InAl4P5 (Imm2) was studied in DFT (PBEsol) (remark: without LO-TO splitting), where its top zone-centre optical mode equals 446 cm-1. Ni2IrLa2 (Immm) was studied in HSE06 hybrid DFT, where its volume per atom equals 19.6 Å^3/atom. Within HSE06 hybrid DFT, Sr4Sb2O (I4mm) is found to have a lattice constant a of 4.964 angstrom, a c of 17.40 angstrom, a D_calc of 4.725 g/cc and an average nearest-neighbor distance of 2.867 angstrom. Within SOGGA, Ni4MgSb (C2/m) (on the lattice of Ni4ZnSb) is found to have a density of states within about 0.2 eV of the Fermi energy of 0.643 states/eV per atom. Au2MgS4 (I4_1/a) was studied in optPBE-vdW (remark: doubtful: it includes the strain energy of another functional's geometry), where its enthalpy of formation equals -0.51 eV per atom. ordered CuBS1.5Se0.5 (C2) (biaxially strained by -1% in the (001) plane) was studied in DFT (PBEsol), where its static k value equals 10.1. NbPdZn2 (P4/mmm) was studied in OFR2 (remark: doubtful: it relaxed to a cell whose proportions differ from the given one's by over 8%), where its volume per atom equals 14.7 Å^3/atom. Sc2Se3 (scandium(III) selenide) (R-3m) was studied in DFT-LDA, where its hole effective mass m_h* harmonically averaged over directions equals 0.619 mₑ, its VRH shear modulus G equals 23.81 GPa, its E_VRH equals 59.62 GPa, its elastic constant C11 equals 107.5 GPa and its elastic constant C12 equals 26.57 GPa. SnCoMnTi (F-43m) (biaxially strained by +1.5% in the (001) plane) was studied in HISS, where its theoretical smallest direct gap equals 1.774 eV, its E_strained − E_unstrained equals 7.950 meV/atom and its avg. in-plane stress (+ = tension) equals 6.230 GPa. AlCd2CuS4 (I-4) (lattice parameters set to CuHg2AlS4 values) was studied in r2SCAN meta-GGA (remark: without LO-TO splitting), where its top zone-centre optical mode equals 427 cm-1. Within N12, CdAl2S4 (cadmium thioaluminate) (P-42m) (remark: without LO-TO splitting) is found to have a top zone-centre optical mode of 474 cm-1. In experiments on CdAl2S4 (I-4), the highest zone-centre phonon is 446.9 cm⁻¹ (single crystal, Raman scattering at room temperature). chalcostibite copper antimony disulfide (Pnma) (-0.8% uniaxial deformation along [010]) was studied in DFT (PBEsol), where its E_strained − E_unstrained equals 0.343 meV/atom and its stress along the uniaxial loading direction (positive for tension) equals -0.687 GPa. ordered MgSe0.4Te0.6 (I-4m2) (+1.6% uniaxial deformation along [001]) was studied in DFT (PBEsol), where its volume per atom equals 30.4 Å^3/atom. Within HSE06 hybrid DFT, InCu2Sn4 (R-3m) is found to have a volume per atom of 23.2 Å^3/atom. CaAs2O6 (P-31m) was studied in PET-OMAD-S (machine-learned potential) (remark: without LO-TO splitting), where its top zone-centre optical mode equals 723 cm-1. Within DD-RSH-CAM, PtHfS4 (P-3m1) is found to have a theoretical E_gap of 1.34 eV. GaHf2O (R3m) was studied in DFT (PBEsol), where its density of states within about 0.2 eV of the Fermi energy equals 0.815 states/eV per atom and its average band velocity magnitude at E_F equals 2.338 10⁵ m/s. Within BLYP, Ni2AgSn2 (P3m1) is found to have an enthalpy of formation of -0.02 eV per atom. InCaO2I (C2/m) was studied in DFT (PBEsol), where its transverse acoustic velocity v_T in polycrystalline form equals 2.014 km s⁻¹ and its Debye temperature (elastic) equals 247.0 K. Within r2SCAN meta-GGA, GaNi2Y2 (Immm) (biaxially strained by +1.5% in the (001) plane) is found to have a density of states within about 0.2 eV of the Fermi energy of 0.622 states/eV per atom, an E_strained − E_unstrained of 3.824 meV/atom and an avg. in-plane stress (+ = tension) of 2.210 GPa. Hf2Pb (Cmcm) was studied in MACE-MPA-0 (machine-learned potential) (remark: without LO-TO splitting), where its top zone-centre optical mode equals 125 cm-1. monoclinic Cu2GeS3 (Cc) (+0.5% biaxial strain in the (010) plane) was studied in r2SCAN meta-GGA, where its lowest optical phonon frequency at Γ (imaginary shown as negative) equals 67.92 cm-1. Within r2SCAN meta-GGA, InScBi2O (P4/mmm) is found to have a volume per atom of 23.6 Å^3/atom. Al2InPAs2 (Imm2) (at a pressure of 2 GPa) was studied in PET-MAD-S 1.6+D3(BJ) (machine-learned potential), where its volume per atom equals 22.8 Å^3/atom.